formula  space group  case  functional  remark  result  lab value
In3Sn intermetallic  Cm  -  DFT (PBEsol)  -  mean density of states in a window of roughly ±0.2 eV centred on E_F 0.330 states/eV per atom  -
sodium iron arsenide (NaFeAs)  P4/nmm  neutral V_{Fe}, 24-site supercell, all Δμ = 0 relative to the elemental phases  PET-OMat-S (machine-learned potential)  -  ΔE_f 0.30 eV  -
gallium indium arsenide (Ga5InAs6)  P3m1  neutral In_{Ga} (site 3 of 5), 36-site supercell, all Δμ = 0 relative to the elemental phases  AM05  doubtful: it includes the strain energy of another functional's geometry  ΔE_f 0.32 eV  -
L12 MnPt3 (111)  -  film thickness 8.9 Å  PW91  -  E_vac − E_F 5.21 eV  -
Fe4Co2NiPd  Pmma  -  PET-OMat-S (machine-learned potential)  doubtful: it relaxed to a cell whose proportions differ from the given one's by over 8%  cell volume per atom 12.1 Å^3/atom  -
CsCNS  Pnma  (100) surface, 15.9 Å film  PET-OMat-S (machine-learned potential)  -  specific surface energy 0.08 J m-2  -
SSb6Se4Te4  Cm  neutral V_{Sb} (site 1 of 4), 30-site supercell, all Δμ = 0 relative to the elemental phases  DFT (LDA)  doubtful: it includes the strain energy of another functional's geometry  ΔE_f 1.92 eV  -
Al2SbAs  P4mm  sheet, 2 layers  PBE+D3(BJ)  -  E_vac − E_F 4.34 eV  -
ordered Sn0.25Si0.75O2  Immm  neutral V_{Si} (site 1 of 2), 36-site supercell, all Δμ = 0 relative to the elemental phases  TPSS  doubtful: it includes the strain energy of another functional's geometry  ΔE_f 13.82 eV  -
PtCu  -  (11-20) film, about 10 Å thick ({110} on the underlying cubic axes), with Ni for the outermost Cu  DFT (r2SCAN)  -  net magnetization 0.20 Bohr magnetons per atom  -
iron cobalt silicide (FeCo2Si6)  P-3m1  (10-10)-oriented surface, film thickness 9.8 Å  WC  doubtful  mean density of states in a window of roughly ±0.2 eV centred on E_F 0.645 states/eV per atom  -
CoCu3 intermetallic  Cmcm  (001)-oriented surface, film thickness 5.3 Å  DFT (r2SCAN)  -  net magnetization 0.48 Bohr magnetons per atom  -
scandium sulfide (Sc2S3)  C2/m  (010)-oriented surface, film thickness 21.9 Å  r²SCAN+rVV10  -  electron affinity 4.30 eV  -
Ni  Fm-3m  (311) surface, 8.3 Å film  DFT (LDA)  -  E_vac − E_F 5.14 eV  Ni (fcc, Fm-3m): work function = 5.15 eV
barium zirconium lead oxide (Ba2ZrPbO6)  I4/m  N_{O} (4-fold site), x_N = 8.33%  DFT (PBEsol)  -  M_tot per cell 1 μB; maximum local spin moment 0.648 μB  -
hafnium tin sulfide (HfSnS4)  Pc  (010)-oriented surface, film thickness 18.9 Å  AM05  -  VBM depth below vacuum 5.86 eV  -
ordered W0.5Mo0.5SSe  Pm  -  r²SCAN+D3(BJ)  -  mean S–neighbor distance (3 nearest neighbors) 2.403 Å  -
ordered W0.5Mo0.5O3  Amm2  nanosheet, 1 monolayer  DFT (PBE)  doubtful  electron affinity 8.70 eV  -
Zr2CSn MAX phase  P63/mmc  -  DFT (PBE)  -  mean density of states in a window of roughly ±0.4 eV centred on E_F 0.396 states/eV per atom  -
PbSSe2Sn2  P3m1  Bi_{Sn} (next to 3 S and 3 Se), x_Bi = 25%  DFT (LDA)  doubtful  M_tot per cell 0.000 μB; maximum local spin moment 0.000 μB  -
indium aluminum gallium nitride (In3Al2GaN6)  Cm  -  PBE+D3  -  calculated lowest direct band-gap energy E_dir 0.696 eV  -
WSeS  C2/m  -  PBE0@PBE  -  calculated lowest direct band-gap energy E_dir 2.527 eV  WSeS (alloy, P63/mmc): optical gap = 1.77 eV (1 layer, micro-photoluminescence peak)
Hf2Au intermetallic  I4/mmm  (001)-oriented surface, film thickness 11.6 Å  DFT (PBEsol)  -  average nearest-neighbor distance ⟨d_NN⟩ 2.916 Å; height difference between the highest and lowest nuclei in the film 9.355 Å; min. internuclear distance 2.916 Å  -
TiMo  Cmmm  (100) surface, 11.1 Å film  DFT (PBE)  -  E_vac − E_F 3.69 eV  -
alpha-cristobalite O2Si (001)  P4_12_12  film thickness 7.1 Å  DFT (r2SCAN)  doubtful: it includes the strain energy of another functional's geometry  specific surface energy 2.14 J m-2  O2Si (phase not stated): mean surface energy = 0.287 J/m² (surface free energy in vacuo)
ordered Al0.5Ga0.5As0.25P0.25Sb0.5  Pm  neutral V_{Al} (next to 1 As and 3 Sb), 32-atom host supercell  hybrid DFT (HSE06)  doubtful  M_tot per cell 0.056 μB; maximum local spin moment 0.002 μB  -
Mg2SiGeO6  Cm  neutral O vacancy (next to 1 Ge and 2 Mg), 30-atom cell, from the pure elements  DFT (PBE)  -  ΔE_f 3.59 eV  -
B2CSe  R3m  nanosheet, 1 monolayer  LAK  doubtful: it includes the strain energy of another functional's geometry  E_form 0.25 eV per atom  -
silver bismuth sulfide (AgBiS2)  R-3m  (11-20)-oriented surface, film thickness 8.0 Å  DFT (PBEsol)  -  VBM depth below vacuum 4.72 eV  -
ordered LiBr0.75Cl0.25  Pm-3m  Te_{Br}, 1/12 substitution  PBE+D3(BJ)  doubtful: it includes the strain energy of another functional's geometry  ΔE_sub 3.65 eV  -
B2Ga2InP5 (100)  I-4m2  film thickness 7.2 Å  MACE-MPA-0 (machine-learned potential)  -  specific surface energy 0.55 J m-2  -
K2Te  Fm-3m  I substituting for Te, 1 in 8  DFT (PBE)  doubtful  M_tot per cell 0.247 μB; maximum local spin moment 0.003 μB  -